At the DFT (PBE) level, Na$_{2}$InCrO$_{4}$ in C2/m, No. 12 shows a lattice constant a of 11.01 Å, a lattice constant b of 3.152 Å, a lattice constant c of 5.487 Å, a density of 4.891 g/cm³, a mean distance to the nearest neighbour of 2.157 Å and a β of the conventional cell of 99.29 °.

At the HSE06 hybrid DFT level, Hf$_{2}$SSe$_{3}$ in P3m1, No. 156 shows a calculated smallest direct gap of 1.988 eV. Experimentally, Hf2SSe3 (alloy, P-3m1) has a band gap of 1.35 eV (300 K, optical absorption edge).

According to MACE-MPA-0 (machine-learned potential), KO$_{4}$I in F$\bar{4}$3m, No. 216 has a volume of 24.0 Å³ per atom. When KO4I (I41/a) is measured, the volume is 17.49 Å³/atom (diffraction).

At the r2SCAN+rVV10 level, PbSrZrSnO$_{6}$ in F$\bar{4}$3m, No. 216 shows a formation energy of -2.65 eV per atom.

At the PBE+D3(BJ) level, Bi$_{2}$Te$_{3}$ in R$\bar{3}$m, No. 166 ((0001) plane strained biaxially by +0.75%) shows a volume of 33.7 Å³ per atom. Experiment gives unstrained Bi2Te3 (R-3m) a volume of 33.87 Å³/atom (diffraction).

According to r2SCAN+D4, Ag$_{3}$AsSe$_{3}$ in R3c, No. 161 has a hole mass (harmonic mean over directions) of 0.512 m_e.

According to PBE+U, Mn$_{2}$Nb$_{2}$O$_{7}$ in Fd$\bar{3}$m, No. 227 has a formation energy of -2.60 eV per atom.

At the DFT (PBEsol) level, NaCl-type SnS (remark: doubtful) shows a bulk modulus of 66 GPa. As measured, SnS (alpha) has a bulk modulus of 36.6 GPa.

At the PW91 level, CdAs$_{2}$ in I4$_{1}$22, No. 98 shows a lowest optical phonon at the zone centre (negative if imaginary) of 47.10 cm⁻¹.

According to PET-OMat-S (machine-learned potential), TiTlAlAs$_{2}$ in P$\bar{4}$m2, No. 115 has a formation energy of -0.24 eV per atom.

At the DFT (PBEsol) level, TiTaO$_{4}$ in Cmmm, No. 65 ((100) plane strained biaxially by +0.5%) shows a lattice constant a of 6.607 Å, a lattice constant b of 6.781 Å, a lattice constant c of 2.999 Å, a density of 7.238 g/cm³, a mean distance to the nearest neighbour of 2.002 Å and a shortest distance from Ti to its first shell of neighbours of 1.989 Å.

According to r2SCAN+rVV10, PtNiTe$_{2}$ in R3m, No. 160 ((0001) plane strained biaxially by +1.5%) has a density of states within about 0.2 eV of the Fermi level of 0.501 states/eV per atom and a mean Fermi velocity of 7.205 10⁵ m/s.

At the MACE-MPA-0 (machine-learned potential) level, C49 TiSi$_{2}$ (uniaxially strained by +2% along [010]) shows an energy relative to the unstrained cell of 3.356 meV/atom and a uniaxial stress, positive in tension of 3.704 GPa.

At the AM05 level, NaBr in Pm$\bar{3}$m, No. 221 shows a formation energy of -1.45 eV per atom. In the lab, NaBr (B1, Fm-3m) shows a formation enthalpy of -361.4 kJ/mol (298 K).

According to r2SCAN+rVV10, alpha-Hg2MoO4 in C2/c has a formation energy of -1.42 eV per atom.

At the PET-OMat-S (machine-learned potential) level, Ti$_{3}$Co$_{3}$Ge$_{2}$Si in P$\bar{6}$2m, No. 189 shows a formation energy of -0.67 eV per atom.

According to DFT (PBE), marcasite-type RuAs2 in Pnnm (at 8 GPa) (remark: without LO-TO splitting) has a highest zone-center phonon frequency of 312 cm⁻¹.

According to GLLB-SC, Sn3N4 in I-43d (remark: doubtful) has a hole mass (harmonic mean over directions) of 1.206 m_e.

At the DFT (PBE) level, a two-dimensional structure of CdPbO$_{2}$ shows a mean electron effective mass of 0.67 electron masses.

According to WC, FePt$_{3}$Pd$_{2}$ in Pmmm, No. 47 (at the lattice parameters of FePt$_{3}$Ni$_{2}$) has a net magnetic moment of 0.60 μB per atom.

According to vdW-DF-cx, delafossite CuRhO$_{2}$ in R$\bar{3}$m, No. 166 has a hole mass (harmonic mean over directions) of 2.056 m_e.

According to rev-vdW-DF2, AlBP$_{2}$ in C2/m, No. 12 (external pressure of 8 GPa) has a lattice constant a of 10.61 Å, a lattice constant b of 3.196 Å, a lattice constant c of 7.069 Å, a density of 3.035 g/cm³, a mean distance to the nearest neighbour of 1.966 Å and a shortest distance from B to its first shell of neighbours of 1.900 Å.

According to DFT (PBEsol), Mg$_{6}$S$_{5}$Te in P3m1, No. 156 has a calculated smallest direct gap of 1.221 eV.

According to rev-vdW-DF2, WAsI in P$\bar{6}$m2, No. 187 has a formation energy of 0.32 eV per atom.

According to DFT (PBE), CoCu in C2/m, No. 12 (uniaxially strained by -0.8% along [100]) has a lattice constant a of 9.014 Å, a lattice constant b of 2.529 Å, a lattice constant c of 4.409 Å, a density of 8.885 g/cm³, a mean distance to the nearest neighbour of 2.435 Å and a shortest distance from Cu to its first shell of neighbours of 2.452 Å.

At the CHGNet 0.3.0 (machine-learned potential) level, Mg$_{2}$Mn$_{3}$O$_{8}$ in C2/m, No. 12 shows a volume of 10.7 Å³ per atom.

According to GW (G0W0@PBE), B2 LiBr has a calculated band gap of 5.03 eV. Experimentally, LiBr (rock salt, Fm-3m) has a band gap of 7.6 eV (mostly low-temperature values).

At the GFN1-xTB (tight binding) level, Ge$_{5}$Si in Imm2, No. 44 (remark: without LO-TO splitting) shows a highest zone-center phonon frequency of 312 cm⁻¹.

According to GFN1-xTB (tight binding), In10P8SbAs in Pm (remark: without LO-TO splitting) has a highest zone-center phonon frequency of 349 cm⁻¹.

According to HSE06@PBE, CdZnSSe in P3m1, No. 156 (at the lattice parameters of HgZnSSe) has a calculated band gap of 2.10 eV. Experiment gives Cd0.5Zn0.5S0.5Se0.5 (wurtzite, P63mc) a band gap of 2.43 eV (film, 300 K, optical transmission).

At the DFT-LDA level, antifluorite K$_{2}$O (remark: without LO-TO splitting) shows a highest zone-center phonon frequency of 236 cm⁻¹.

According to DFT (PBE), Mg$_{2}$SnSiN$_{4}$ in I$\bar{4}$, No. 82 ((100) plane strained biaxially by +1.5%) has a volume of 12.7 Å³ per atom.